{"formula": "ZrTi₂Te₆", "sg": "P3̄1m, No. 162", "xc": "r2SCAN+rVV10", "volume per atom [Å3/atom]": 29}
{"formula": "Sr3Al2SnGe", "sg": "Imm2", "xc": "DFT-r2SCAN", "volume per atom [Å3/atom]": 30}
{"formula": "Ti₅Si", "sg": "Cmmm, No. 65", "xc": "DFT-r2SCAN", "volume per atom [Å3/atom]": 16}
{"formula": "Rb₃K₂CuAs₂", "sg": "R3̄m, No. 166", "xc": "HISS", "volume per atom [Å3/atom]": 33}
{"formula": "HgC₄N₂H₄Br₂", "sg": "C2/m, No. 12", "xc": "DFT-HSE06", "remark": "doubtful: this method may have relaxed the cell to another structure than the given one", "volume per atom [Å3/atom]": 18, "measured": "volume = 14.24 Å³/atom (100 K, diffraction)"}
{"formula": "CdAt2", "sg": "C2/m", "xc": "DFT (LDA)", "volume per atom [Å3/atom]": 37}
{"formula": "Ta3Al2C", "sg": "P4132", "xc": "PET-OMAD-S (machine-learned potential)", "volume per atom [Å3/atom]": 14}
{"formula": "Hf2CuGa2", "sg": "P4/mbm", "xc": "DFT-r2SCAN", "volume per atom [Å3/atom]": 17}
{"formula": "RhGa", "sg": "P2₁3, No. 198", "xc": "DFT-r2SCAN", "volume per atom [Å3/atom]": 14, "measured": "RhGa (Pm-3m): volume = 13.55 Å³/atom (diffraction)"}
{"formula": "Hf₃In", "sg": "P6₃/mmc, No. 194", "xc": "SCAN", "volume per atom [Å3/atom]": 21}
{"formula": "Fe2RuSn3", "sg": "Imma", "xc": "DFT-PBEsol", "volume per atom [Å3/atom]": 18}
{"formula": "Zr3TiFe4H4", "sg": "Fmm2", "xc": "r2SCAN+rVV10", "remark": "doubtful: the cells may be in different spin or electronic states, so their differences needn't come from the stated change", "volume per atom [Å3/atom]": 11}
{"formula": "Hf3Mn2Pd", "sg": "P4/mmm", "xc": "SevenNet-l3i5 (machine-learned potential)", "volume per atom [Å3/atom]": 17}
{"formula": "Co₅Al₆", "sg": "Immm, No. 71", "xc": "MACE-MPA-0 (machine-learned potential)", "volume per atom [Å3/atom]": 12}
{"formula": "Ir₈Ni", "sg": "Immm, No. 71", "xc": "DFT-PBEsol", "volume per atom [Å3/atom]": 14}
{"formula": "magnesia", "sg": "Cm, No. 8", "xc": "DFT-PBEsol", "volume per atom [Å3/atom]": 12, "measured": "MgO (Fm-3m): volume = 9.34 Å³/atom (diffraction)"}
{"formula": "La₃Zn₂Sn₂", "sg": "Immm, No. 71", "xc": "DFT-PBEsol", "volume per atom [Å3/atom]": 27}
{"formula": "gamma-H₄NBr", "xc": "r2SCAN+D3(BJ)", "volume per atom [Å3/atom]": 11, "measured": "volume = 11.70 Å³/atom (diffraction)"}
{"formula": "NbGaF₆", "sg": "P1̄, No. 2", "xc": "PET-OMat-S (machine-learned potential)", "volume per atom [Å3/atom]": 22}
{"formula": "CrNiRh2", "sg": "P4/mmm", "xc": "DFT-r2SCAN", "remark": "doubtful", "volume per atom [Å3/atom]": 13}
{"formula": "SrNbB4", "sg": "Cmmm", "xc": "DFT-r2SCAN", "volume per atom [Å3/atom]": 11}
{"formula": "Mn₂Ga", "sg": "Fmmm, No. 69", "xc": "DFT-PBEsol", "volume per atom [Å3/atom]": 13}
{"formula": "NbNi₂", "sg": "Cmcm, No. 63", "xc": "MACE-MPA-0 (machine-learned potential)", "volume per atom [Å3/atom]": 13}
{"formula": "Pb₃SnSe₄", "sg": "P4/mmm, No. 123", "xc": "MACE-MPA-0 (machine-learned potential)", "volume per atom [Å3/atom]": 30}